Simulation summary

Q: What does GGA-PBE give for YPt2Sb2 (I4/mmm) (remark: doubtful)?
A: The ρ is 10.33 g cm⁻³.

Measurements on Ni (Fm-3m) find a density of 8.9 g/cm³ (cubic, 293 K) and a = 3.517 Å (fcc).
Task: estimate the GGA-PBEsol result for face-centered cubic Ni.
Answer: ρ 9.401 g cm⁻³, avg. NN distance rNN 2.447 angstrom, length of lattice vector a 3.461 angstrom and min. NN distance for Ni 2.447 angstrom

Task: estimate the GGA-PBEsol result for Ba2TiNbTe6 (P-3m1).
Answer: ρ 6.370 g cm⁻³, avg. NN distance rNN 2.958 angstrom, length of lattice vector a 7.585 angstrom, unit-cell parameter c 6.179 angstrom and average Te-site bond length (2 nearest neighbors) 2.779 angstrom

Task: estimate the GGA-PBEsol result for Ba10P5ClBr4 (R-3m).
Answer: ρ 4.386 g cm⁻³, avg. NN distance rNN 3.224 angstrom, length of lattice vector a 4.624 angstrom, unit-cell parameter c 115.5 angstrom and average P-site bond length (6 nearest neighbors) 3.150 angstrom

Task: estimate the GGA-PBEsol result for ScBi2TiO6 (R3).
Answer: ρ 7.947 g cm⁻³, avg. NN distance rNN 2.079 angstrom, length of lattice vector a 5.748 angstrom, unit-cell parameter c 13.29 angstrom and average Ti-site bond length (6 nearest neighbors) 2.017 angstrom

When MgTe (wurtzite, P63mc) is measured, the density is 3.85 g/cm³.
Q: What does GGA-PBE give for MgTe (Fm-3m)?
A: The ρ is 4.727 g cm⁻³, the avg. NN distance rNN is 2.988 angstrom, the length of lattice vector a is 5.976 angstrom and the min. NN distance for Mg is 2.988 angstrom.

Q: What does GGA-PBE give for Ru6CoNiSi4 (Pm)?
A: The ρ is 9.084 g cm⁻³, the avg. NN distance rNN is 2.407 angstrom, the length of lattice vector a is 5.237 angstrom, the b is 3.961 angstrom, the unit-cell parameter c is 7.372 angstrom and the ∠(a, c) of the conventional cell is 91.08 °.

Q: What does GGA-PBEsol give for C7Si (P3m1)?
A: The ρ is 3.443 g cm⁻³, the avg. NN distance rNN is 1.572 angstrom, the length of lattice vector a is 2.654 angstrom, the unit-cell parameter c is 8.871 angstrom and the average C-site bond length (4 nearest neighbors) is 1.622 angstrom.

Q: What does GGA-PBEsol give for MoCr6Co (P-6m2)?
A: The ρ is 8.219 g cm⁻³, the avg. NN distance rNN is 2.447 angstrom, the length of lattice vector a is 5.053 angstrom, the unit-cell parameter c is 4.265 angstrom and the average Cr-site bond length (12 nearest neighbors) is 2.553 angstrom.

In the lab, unstrained AuAl2 (fcc, Fm-3m) shows a density of 7.71 g/cm³ (X-ray density from lattice constant).
Q: What does GGA-PBEsol give for purple plague (AuAl2) (Fm-3m) (+0.75% uniaxial strain along [001])?
A: The ρ is 7.702 g cm⁻³, the avg. NN distance rNN is 2.600 angstrom, the minimum distance from Au to its nearest neighbors is 2.600 angstrom, the longest Au–neighbour distance in the first coordination sphere is 2.600 angstrom and the mean transverse strain ε_trans is -0.294 %.

Q: What does rev-vdW-DF2 give for Zr2Si3C4Ge (R3m)?
A: The ρ is 4.660 g cm⁻³, the avg. NN distance rNN is 2.013 angstrom, the length of lattice vector a is 3.182 angstrom, the unit-cell parameter c is 47.24 angstrom and the average distance from the Zr site to its first coordination shell is 2.157 angstrom.

Task: estimate the DFT-LDA result for GeTi2C2Sn (P3m1).
Answer: ρ 5.395 g cm⁻³, avg. NN distance rNN 2.102 angstrom, length of lattice vector a 3.352 angstrom, unit-cell parameter c 9.839 angstrom and average distance from the Ti site to its first coordination shell 1.997 angstrom

Task: estimate the GGA-PBE result for WO2Te (P4/mmm).
Answer: ρ 7.117 g cm⁻³, avg. NN distance rNN 2.119 angstrom, length of lattice vector a 3.805 angstrom, unit-cell parameter c 5.534 angstrom and average Te-site bond length (2 nearest neighbors) 2.767 angstrom

In experiments on LaB6 (Pm-3m), the density is 4.76 g/cm³ and a = 4.156 Å (cubic hexaboride).
Task: estimate the GGA-PBEsol result for LaB6 (Pm-3m).
Answer: ρ 4.797 g cm⁻³, avg. NN distance rNN 1.848 angstrom, length of lattice vector a 4.132 angstrom and average La-site bond length (24 nearest neighbors) 3.036 angstrom

Task: estimate the GGA-PBEsol result for Co3NiSi4 (R3).
Answer: ρ 6.771 g cm⁻³, avg. NN distance rNN 2.306 angstrom, length of lattice vector a 6.215 angstrom, unit-cell parameter c 7.649 angstrom and average Ni-site bond length (13 nearest neighbors) 2.520 angstrom

Task: estimate the GGA-PBE result for Na2TaNbO6 (Cm).
Answer: ρ 5.446 g cm⁻³, avg. NN distance rNN 2.046 angstrom, length of lattice vector a 5.682 angstrom, b 5.640 angstrom, unit-cell parameter c 7.914 angstrom and ∠(a, c) of the conventional cell 90.05 °

Experiment gives CaCd2As2 (P-3m1) a density of 5.74 g/cm³ (CaAl2Si2 type, X-ray density, X-ray diffraction) and a = 4.391, c = 7.184 Å.
Q: What does GGA-PBEsol give for CaCd2As2 (P-3m1)?
A: The ρ is 5.879 g cm⁻³, the avg. NN distance rNN is 2.757 angstrom, the length of lattice vector a is 4.371 angstrom, the unit-cell parameter c is 7.081 angstrom and the average As-site bond length (7 nearest neighbors) is 2.851 angstrom.

Experiment gives CsF (Fm-3m) a density of 4.64 g/cm³ (single crystal).
Task: estimate the GGA-PBEsol result for CsCl-type CsF.
Answer: ρ 5.448 g cm⁻³, avg. NN distance rNN 3.110 angstrom, length of lattice vector a 3.591 angstrom and min. NN distance for Cs 3.110 angstrom

Task: estimate the r²SCAN result for Ga4As3P (Pmm2).
Answer: ρ 5.026 g cm⁻³, avg. NN distance rNN 2.409 angstrom, length of lattice vector a 3.966 angstrom, b 7.936 angstrom, unit-cell parameter c 5.612 angstrom and average P-site bond length (4 nearest neighbors) 2.380 angstrom

Q: What does GGA-PBEsol give for In2GaAs3 (P3m1)?
A: The ρ is 5.494 g cm⁻³, the avg. NN distance rNN is 2.543 angstrom, the length of lattice vector a is 4.207 angstrom, the unit-cell parameter c is 10.34 angstrom and the average As-site bond length (4 nearest neighbors) is 2.580 angstrom.

Q: What does GGA-PBEsol give for PtIr7Ge7Si (Cm)?
A: The ρ is 14.09 g cm⁻³, the avg. NN distance rNN is 2.454 angstrom, the length of lattice vector a is 12.55 angstrom, the b is 7.006 angstrom, the unit-cell parameter c is 5.569 angstrom and the ∠(a, c) of the conventional cell is 90.15 °.

Experimentally, SbNbO4 (stibiocolumbite, Pna21) has a density of 5.728 g/cm³ (calculated from X-ray cell).
Task: estimate the GGA-PBE result for SbNbO4 (Pnna).
Answer: ρ 5.400 g cm⁻³, avg. NN distance rNN 1.948 angstrom, length of lattice vector a 5.668 angstrom, b 11.97 angstrom, unit-cell parameter c 5.050 angstrom and average Sb-site bond length (4 nearest neighbors) 2.146 angstrom

Task: estimate the GGA-PBE result for ScYN2 (P3m1).
Answer: ρ 5.122 g cm⁻³, avg. NN distance rNN 2.344 angstrom, length of lattice vector a 3.337 angstrom, unit-cell parameter c 16.33 angstrom and average Y-site bond length (6 nearest neighbors) 2.404 angstrom

Task: estimate the GGA-PBE result for NiCu (P-6m2).
Answer: ρ 8.973 g cm⁻³, avg. NN distance rNN 2.505 angstrom, length of lattice vector a 2.505 angstrom, unit-cell parameter c 4.163 angstrom and average Ni-site bond length (12 nearest neighbors) 2.520 angstrom

As measured, In2O3 (R-3c) has a density of 7.311 g/cm³ (hexagonal) and a = 5.483, c = 14.493 Å (powder XRD).
Q: What does GGA-PBEsol give for corundum-type In2O3?
A: The ρ is 7.209 g cm⁻³, the avg. NN distance rNN is 2.133 angstrom, the length of lattice vector a is 5.518 angstrom, the unit-cell parameter c is 14.55 angstrom and the min. NN distance for In is 2.133 angstrom.

Task: estimate the GGA-PBE result for CuCrO2 (C2/m).
Answer: ρ 5.531 g cm⁻³, avg. NN distance rNN 1.898 angstrom, length of lattice vector a 5.086 angstrom, b 3.010 angstrom, unit-cell parameter c 6.012 angstrom and ∠(a, c) of the conventional cell 105.8 °

Q: What does GGA-PBEsol give for RuTiO4 (Cmmm)?
A: The ρ is 5.641 g cm⁻³, the avg. NN distance rNN is 1.954 angstrom, the length of lattice vector a is 6.475 angstrom, the b is 6.583 angstrom, the unit-cell parameter c is 2.941 angstrom and the average Ru-site bond length (6 nearest neighbors) is 1.969 angstrom.

Task: estimate the GGA-PBEsol result for FeCo2Mn (C2/m).
Answer: ρ 8.690 g cm⁻³, avg. NN distance rNN 2.414 angstrom, length of lattice vector a 4.866 angstrom, b 7.901 angstrom, unit-cell parameter c 2.424 angstrom and ∠(a, c) of the conventional cell 110.3 °

In the lab, SrTiO3 (Pm-3m) shows a density of 5.12 g/cm³ (293 K).
Task: estimate the GGA-PBEsol result for SrTiO3 (P4mm).
Answer: ρ 5.147 g cm⁻³, avg. NN distance rNN 2.082 angstrom, length of lattice vector a 3.894 angstrom, unit-cell parameter c 3.904 angstrom and min. NN distance for Ti 1.896 angstrom

Q: What does PBE+D3(BJ) give for TaZrS3Te (P3m1)?
A: The ρ is 6.465 g cm⁻³, the avg. NN distance rNN is 2.570 angstrom, the length of lattice vector a is 3.417 angstrom, the unit-cell parameter c is 12.60 angstrom and the average Zr-site bond length (3 nearest neighbors) is 2.490 angstrom.

Task: estimate the GGA-PBEsol result for In5Ga3Se8 (C2).
Answer: ρ 5.778 g cm⁻³, avg. NN distance rNN 2.636 angstrom, length of lattice vector a 11.01 angstrom, b 6.643 angstrom, unit-cell parameter c 11.12 angstrom and ∠(a, c) of the conventional cell 90.26 °

Q: What does PBE+D3(BJ) give for WSeTe (P-6m2)?
A: The ρ is 9.887 g cm⁻³, the avg. NN distance rNN is 2.629 angstrom, the length of lattice vector a is 3.380 angstrom, the unit-cell parameter c is 13.26 angstrom and the average W-site bond length (6 nearest neighbors) is 2.629 angstrom.